{"formula": "Cs2ThI4Br2", "sg": "C2/m", "xc": "LC-ωPBE", "calculated band gap E_g [eV]": 9.04}
{"formula": "ZnCN₂", "sg": "I-42d", "case": "uniaxial strain ε = -0.5% along [110]", "xc": "HSE06", "volume [Å^3/atom]": 13.4, "measured": "unstrained ZnCN2 (I-42d): volume 13.16 Å³/atom (293 K, diffraction)"}
{"formula": "WNi₃", "sg": "P6₃/mmc", "xc": "HSE06", "stiffness matrix element C33 [GPa]": 487.8, "stiffness matrix element C44 [GPa]": 82.96, "ν (Hill average)": 0.318, "speed of sound (longitudinal, polycrystalline) [km s⁻¹]": 5.614, "transverse wave speed c_T in a polycrystalline solid [km s⁻¹]": 2.901, "Debye temperature (elastic) [K]": 427.6}
{"formula": "Cd5SeTe4", "sg": "R3m", "xc": "PET-OMat-S (machine-learned potential)", "formation enthalpy [eV atom⁻¹]": -0.48}
{"formula": "Nb₆NiGa", "sg": "Pm-3", "xc": "HSE06", "formation enthalpy [eV atom⁻¹]": -0.11}
{"formula": "TaTiWSi6", "sg": "Fmm2", "xc": "r2SCAN", "formation enthalpy [eV atom⁻¹]": -0.36}
{"formula": "CdZn₅SSe₅", "sg": "Pm", "xc": "PBEsol", "remark": "doubtful", "ε_∞ (isotropic average)": 7.318, "mean long-wavelength refractive index": 2.705}
{"formula": "PtAg₅", "sg": "P-6m2", "xc": "HSE06", "calculated band gap E_g [eV]": 0.00}
{"formula": "L21 TiCu₂Al", "case": "uniaxial strain ε = -1.5% along [110]", "xc": "vdW-DF2", "lowest zone-centre optic mode frequency (negative when imaginary) [cm⁻¹]": 131.3}
{"formula": "Ba₂CdB₂O₆", "sg": "C2/m", "case": "uniaxial strain ∥ [010]: +3%, transverse dimensions constant", "xc": "evGW0@r²SCAN", "calculated smallest direct gap [eV]": 5.513}
{"formula": "ordered MoS₀.₂₅Te₁.₇₅", "sg": "P3m1", "xc": "r²SCAN+rVV10", "a [Å]": 3.494, "lattice constant c [Å]": 27.91, "crystallographic density D_x [g/cm3]": 7.368, "mean nearest-neighbour distance [Å]": 2.672, "shortest S–X distance (X in the first shell) [Å]": 2.467, "first-shell S bond distance (max.) [Å]": 2.467}
{"formula": "GaAl3N3Sb", "sg": "P3m1", "xc": "HSE06", "calculated band gap E_g [eV]": 0.00}